DFT (r2SCAN) predicts that CaBaOS [P6_3mc, No. 186] has a mass per unit volume of 3.606 g/cc, an average nearest-neighbor distance ⟨d_NN⟩ of 2.409 Å, an a-axis length of 4.296 Å, a unit cell dimension c of 12.99 Å and a mean first-shell distance at the Ca site of 2.137 Å.
PET-OMat-S (machine-learned potential) gives Ni6Ru3WMo2 [C2/m, No. 12] (under biaxial strain of -3.6% in the (001) plane, other dimensions fixed) (remark: without LO-TO splitting) a top zone-centre optical mode of 305 cm^-1.
PET-MAD-S 1.6 (machine-learned potential) predicts that indium monosulfide [Pnnm, No. 58] (-1.5% (010) biaxial strain) has an average volume per atom of 24.1 Å3/atom. Experiment gives unstrained InS (Pnnm) a volume of 23.29 Å³/atom (diffraction).
r2SCAN+rVV10 predicts that SnHgSe [Cmme, No. 67] (+2% (001) biaxial strain) has an average volume per atom of 27.4 Å3/atom.
EAM (force field) gives γ-titanium aluminide [P4/mmm, No. 123] (remark: without LO-TO splitting) a top zone-centre optical mode of 411 cm^-1.
rVV10 predicts that MoSnTe4 [P-6m2, No. 187] (same cell size and shape as TiMoTe4) has a density of states N(E) averaged over approximately E_F ± 0.2 eV of 0.428 states/eV per atom.
DFT (r2SCAN) gives GaAl2BN4 [P3m1] a conduction-band effective mass of 0.31 m₀.
MACE-MPA-0 (machine-learned potential) gives Li4NaNBr2 [R-3m, No. 166] a Voigt–Reuss–Hill shear modulus of 24.55 GPa, a Hill-averaged Young's modulus of 60.02 GPa, an elastic stiffness constant C11 of 72.99 GPa, an elastic stiffness constant C12 of 27.51 GPa, an elastic stiffness constant C13 of 13.13 GPa and an elastic stiffness constant C33 of 71.80 GPa.
hybrid DFT (HSE06) predicts that SrAl2O4 [P6322] has an average volume per atom of 14.0 Å3/atom. In experiments on SrAl2O4 (P21), the volume is 13.71 Å³/atom (diffraction).
PET-OMAD-S+D3(BJ) (machine-learned potential) predicts that Lu4Ba3O9 [R32, No. 155] (+1.8% shear deformation between [11-20] and [1-100]) has a strain energy of -0.342 meV per atom and a shearing stress of 0.590 GPa.
hybrid DFT (HSE06) gives MgCd2ZnSO3 [Pm] a shortest Mg–neighbor distance in the first coordination shell of 1.989 Å and a longest Mg bond length in the first coordination shell of 2.076 Å.
DFT (PBEsol) predicts that NaBiF6 [R-3] (remark: without LO-TO splitting) has a top zone-centre optical mode of 543 cm^-1.
hybrid DFT (HSE06) predicts that γ-tungsten(VI) oxide (-1% [100] uniaxial strain) (remark: doubtful) has a strain energy of -0.080 meV per atom and a tension-positive uniaxial stress of 0.066 GPa.
DFT (r2SCAN) gives BiZnCsF6 [P312, No. 149] (remark: without LO-TO splitting) a top zone-centre optical mode of 436 cm^-1.
DFT (r2SCAN) gives SiGe4 [R3m] an average volume per atom of 22.2 Å3/atom.
DFT (r2SCAN) predicts that In2CsRbSe4 [P-6m2, No. 187] (same cell size and shape as RbCsSc2Se4) has a calculated smallest direct gap of 1.956 eV.
hybrid DFT (HSE06) gives Zr2CuSn [P4/mmm] an average volume per atom of 19.7 Å3/atom.
DFT (r2SCAN) gives KRbCs2H4 [P4/mmm, No. 123] a m_h* (harmonic average over directions) of 0.749 m₀ and a highest Γ-point phonon frequency of the simulation cell of 608.8 cm^-1.
r2SCAN+D3(BJ) gives Hg5CdS4Se2 [P1, No. 1] a bulk modulus K of 28 GPa.
DD-RSH-CAM+SOC predicts that Ta2YLuO8 [P2, No. 3] has a calculated smallest direct gap of 7.448 eV.
DFT (PBEsol) predicts that chalcopyrite cadmium germanium arsenide has a lowest optical phonon frequency at Γ (imaginary shown as negative) of 41.35 cm^-1.
PET-OMat-S (machine-learned potential) gives InGeTe2 [R-3m, No. 166] (+1% [1-100] uniaxial strain) an average volume per atom of 28.9 Å3/atom.
DFT (PBEsol) gives MgIn2SiO6 [R-3] a m_h* (harmonic average over directions) of 1.951 m₀, a Voigt–Reuss–Hill shear modulus of 92.80 GPa, a Hill-averaged Young's modulus of 231.6 GPa, an elastic stiffness constant C11 of 324.5 GPa, an elastic stiffness constant C12 of 120.7 GPa and an elastic stiffness constant C13 of 58.68 GPa.
PBEsol+D3(BJ) predicts that Sr2AuAs [R3m] (remark: without LO-TO splitting) has a top zone-centre optical mode of 165 cm^-1.